Calculated properties

With GGA-PBEsol, we obtain for tetragonal LiMnBi$_2$ (P4/nmm) (remark: not the ground state) a volume of 22.9 Å³/atom.
With RPBE, we obtain for hexagonal NbB$_2$ (uniaxial strain ε = +1.5% along [1$\bar{1}$00]) a volume of 9.5 Å³/atom.
With GGA-PBE, we obtain for YPb2PS6 (Fm-3m) (remark: doubtful: it includes the strain energy of another functional's geometry) a formation energy of -0.42 eV/atom.
With GGA-PBEsol, we obtain for cubic SrCaTi$_2$O$_6$ (Fm$\bar{3}$m) a computed smallest direct gap of 1.869 eV.
Calculations on monoclinic W$_4$S$_3$Se$_5$ (Cm) ((100) biaxial strain, ε = +0.75%) with GFN1-xTB (tight binding) yield a volume of 18.3 Å³/atom.
Calculations on hexagonal InGaS$_2$ (P$\bar{6}$m2) with DFT-LDA yield a volume of 22.6 Å³/atom.
Calculations on rhombohedral CuInSn$_2$O$_6$ (R3) with r²SCAN yield a computed band gap of 0.00 eV.
Calculations on monoclinic ScInYN$_3$ (C2/m) with DFT-LDA yield a computed band gap of 0.91 eV.
With GLLB-SC, we obtain for trigonal Cu$_2$InScO$_4$ (P$\bar{3}$m1) (remark: doubtful) a hole mass (harmonic mean over directions) of 2.688 m_e.
Measurements on unstrained ZnS (F-43m) find a static permittivity of 8.9 (300 K, oscillator fit to infrared reflectivity). Calculations on zinc-blende ZnS (F-43m) (+0.75% uniaxial strain along [111]) with GGA-PBEsol yield a static dielectric constant of 9.0.
Calculations on a sheet of SnMgO2 (-2% biaxial strain in its plane) with GGA-PBE yield an electron affinity of 2.92 eV.
With GGA-PBE, we obtain for tetragonal PbSrHf$_2$O$_6$ (P4mm) a mean electron effective mass of 0.50 m_e.
With SevenNet-l3i5 (machine-learned potential), we obtain for monoclinic HfSnO$_4$ (Pm) (remark: doubtful: it relaxed to a cell whose proportions differ from the given one's by over 8%) an energy relative to the P21/m order with 40% unlike pairs of 5.554 meV/atom.
Calculations on trigonal Ge$_2$SbGaTe$_5$ (P3m1) (+3% biaxial (0001) strain at constant perpendicular cell length) with rev-vdW-DF2 yield a mean distance to the nearest neighbour of 2.969 Å, a shortest distance from Ga to its first shell of neighbours of 2.823 Å and a longest distance from Ga to its first shell of neighbours of 3.167 Å.
Calculations on orthorhombic TaNbO$_5$ (Pmc2$_1$) ((001) biaxial strain, ε = -1.5%) with GGA-PBEsol (remark: doubtful) yield a hole mass (harmonic mean over directions) of 4.587 m_e.
Calculations on FeCoNi (P2/m) with GGA-PBE yield a lattice constant a of 4.359 Å, a lattice constant b of 2.504 Å, a lattice constant c of 6.141 Å, a density of 8.596 g/cm³, a mean distance to the nearest neighbour of 2.489 Å and a β of the conventional cell of 90.06 °.